Calculations on CsCl-type ZrZn(111) surface (top layer a half layer of Zn, then Zr) with r²SCAN yield a change in distance of the outermost Zn atoms from the slab midplane on relaxation of -0.23 Å. With r²SCAN+rVV10, we obtain for ordered La<sub>3</sub>PSe<sub>1.5</sub>S<sub>0.5</sub>(100) surface in C2/m, No. 12 (top layer La<sub>2</sub>PSe, then La<sub>2</sub>PSe) a work function of 2.67 eV. Calculations on CdI2-type titanium ditelluride(0001) surface (top layer Te, then Ti) with r²SCAN+rVV10 yield a work function of 5.03 eV. In the lab, TiTe2 (1T-CdI2 type, P-3m1) shows a work function of 5.5 eV ((001) face, very-low-energy electron diffraction). Calculations on VWO<sub>4</sub> in Cmmm, No. 65 with r²SCAN+U yield a site-projected magnetic moment of V of 1.55 μ_B and a site-projected magnetic moment of W of 0.50 μ_B. With r²SCAN, we obtain for Bi<sub>2</sub>(SeO<sub>3</sub>)<sub>2</sub>(SeO<sub>4</sub>) in C2/c, No. 15 a closest Se–O contact distance of 1.65 Å and a closest Bi–O contact distance of 2.21 Å. Calculations on a dilute Sn solute in CaIrZn3 in P4/nmm with r²SCAN (remark: it replaces Zn) yield a ΔH<sub>soln</sub> (at solute saturation) of 0.79 eV and a solute relaxation volume of 9.0 Å³ per solute atom. Calculations on CsNa<sub>2</sub>BO<sub>3</sub>(110) surface in Pmmn, No. 59 (top layer a half layer of Cs, then Na, from the bulk band edges) with r²SCAN yield an EA of -1.39 eV. Calculations on BiHfSbO<sub>6</sub>(0001) surface in P-31c, No. 163 (top layer a half layer of Bi, then 3 O, from the bulk band edges) with HSE06 yield an ionization potential of 5.92 eV.